First-principles data

## Ga4SiO4 (I-4)
GFN1-xTB (tight binding) results
remark: without LO-TO splitting
highest phonon wavenumber at q = 0 (without LO–TO splitting): 519 cm⁻¹

## rhombohedral copper aluminum ditelluride (CuAlTe₂) (#166)
PBEsol results
remark: without LO-TO splitting
highest phonon wavenumber at q = 0 (without LO–TO splitting): 265 cm⁻¹

## Nb3B4 (Immm)
PBEsol results
remark: without LO-TO splitting
highest phonon wavenumber at q = 0 (without LO–TO splitting): 756 cm⁻¹

## In2NP (P3m1)
BEEF-vdW results
remark: without LO-TO splitting
highest phonon wavenumber at q = 0 (without LO–TO splitting): 500 cm⁻¹

## BaRaPd2O6 (P3m1)
PBEsol results
remark: without LO-TO splitting
highest phonon wavenumber at q = 0 (without LO–TO splitting): 597 cm⁻¹

## rhombohedral InAl₃AsSb₃ (#160)
PBEsol results
remark: without LO-TO splitting
highest phonon wavenumber at q = 0 (without LO–TO splitting): 346 cm⁻¹

## tetragonal NiAu₃ (#123)
EAM (force field) results
remark: without LO-TO splitting
highest phonon wavenumber at q = 0 (without LO–TO splitting): 194 cm⁻¹

## monoclinic CsO₂Cl (#15)
HSE06 results
remark: without LO-TO splitting
highest phonon wavenumber at q = 0 (without LO–TO splitting): 901 cm⁻¹

## V4GaSi (P4/mmm)
PBEsol results
remark: without LO-TO splitting
highest phonon wavenumber at q = 0 (without LO–TO splitting): 378 cm⁻¹

## trigonal MoZr₂C₃ (#156)
HSE06 results
remark: without LO-TO splitting
highest phonon wavenumber at q = 0 (without LO–TO splitting): 716 cm⁻¹

## Ba2AlTaO6 (Fm-3m), at 4 GPa
LDA results
remark: without LO-TO splitting
highest phonon wavenumber at q = 0 (without LO–TO splitting): 821 cm⁻¹

## Cs3LaY2S6 (Cm), on the lattice of Cs3LaSc2S6
r2SCAN results
remark: without LO-TO splitting
highest phonon wavenumber at q = 0 (without LO–TO splitting): 285 cm⁻¹

## tetragonal InGa₂P₃ (#119)
PBEsol results
remark: without LO-TO splitting
highest phonon wavenumber at q = 0 (without LO–TO splitting): 357 cm⁻¹

## tetragonal Cu₂InGaTe₄ (#121), (001) biaxial strain, ε = +0.5%
PET-MAD-S 1.6 (machine-learned potential) results
remark: without LO-TO splitting
highest phonon wavenumber at q = 0 (without LO–TO splitting): 209 cm⁻¹

## Ag2AsS3 (Imm2), -4.5% biaxial strain in the (100) plane, other dimensions held
PET-OMat-S (machine-learned potential) results
remark: without LO-TO splitting
highest phonon wavenumber at q = 0 (without LO–TO splitting): 370 cm⁻¹

## monoclinic Ca₂Mg₃Pd₂ (#12), (001) biaxial strain, ε = +2%
PBEsol results
remark: without LO-TO splitting
highest phonon wavenumber at q = 0 (without LO–TO splitting): 280 cm⁻¹

## orthorhombic indium (In) (#63)
PBEsol results
remark: without LO-TO splitting
highest phonon wavenumber at q = 0 (without LO–TO splitting): 114 cm⁻¹

## cubic IrPTe (#198)
r2SCAN results
remark: without LO-TO splitting
highest phonon wavenumber at q = 0 (without LO–TO splitting): 385 cm⁻¹

## Ge4SSeTe2 (R3m), -1.5% biaxial strain in the (0001) plane
PET-OMat-S (machine-learned potential) results
remark: without LO-TO splitting
highest phonon wavenumber at q = 0 (without LO–TO splitting): 239 cm⁻¹

## tetragonal Na₂Mg₂PBi (#99)
PET-MAD-S 1.6 (machine-learned potential) results
remark: without LO-TO splitting
highest phonon wavenumber at q = 0 (without LO–TO splitting): 316 cm⁻¹

## tetragonal Cs₂ThBr₅I (#107), -1.6% strain applied along the [100] axis
HSE06 results
remark: without LO-TO splitting
highest phonon wavenumber at q = 0 (without LO–TO splitting): 188 cm⁻¹

## orthorhombic GeTa₃C₃Sn (#38)
PBEsol results
remark: without LO-TO splitting
highest phonon wavenumber at q = 0 (without LO–TO splitting): 641 cm⁻¹

## cubic ScNiAs (#216)
r2SCAN results
remark: without LO-TO splitting
highest phonon wavenumber at q = 0 (without LO–TO splitting): 267 cm⁻¹

## tetragonal AgYSn₂ (#123)
PET-MAD-S 1.6 (machine-learned potential) results
remark: without LO-TO splitting
highest phonon wavenumber at q = 0 (without LO–TO splitting): 183 cm⁻¹

## tetragonal CaHfN₂ (#122)
r2SCAN results
remark: without LO-TO splitting
highest phonon wavenumber at q = 0 (without LO–TO splitting): 776 cm⁻¹

## orthorhombic V₉Ti₂Re (#65)
PET-OMat-S (machine-learned potential) results
remark: without LO-TO splitting
highest phonon wavenumber at q = 0 (without LO–TO splitting): 264 cm⁻¹

## triclinic Y₂Cl₂I₃Br (#1)
PET-OMat-S+D3(BJ) (machine-learned potential) results
remark: without LO-TO splitting
highest phonon wavenumber at q = 0 (without LO–TO splitting): 253 cm⁻¹

## hexagonal zinc selenide, (101̄0) biaxial strain, ε = -3%
r²SCAN+D4 results
remark: without LO-TO splitting
highest phonon wavenumber at q = 0 (without LO–TO splitting): 238 cm⁻¹
measured: unstrained ZnSe (zinc blende, F-43m): highest zone-centre phonon 205 cm⁻¹ (powder, 300 K, Raman scattering)

## tetragonal Al₄As₂PSb (#82), in the unit cell of Ga₄As₂PSb
PBEsol results
remark: without LO-TO splitting
highest phonon wavenumber at q = 0 (without LO–TO splitting): 398 cm⁻¹

## ZrAuGa2 (P4/mmm)
PET-MAD-S 1.6 (machine-learned potential) results
remark: without LO-TO splitting
highest phonon wavenumber at q = 0 (without LO–TO splitting): 226 cm⁻¹

## trigonal Cs₃ClBr₂ (#164)
vdW-DF3-opt2 results
remark: without LO-TO splitting
highest phonon wavenumber at q = 0 (without LO–TO splitting): 128 cm⁻¹

## CsCl-type PdAl
AM05 results
remark: without LO-TO splitting
highest phonon wavenumber at q = 0 (without LO–TO splitting): 244 cm⁻¹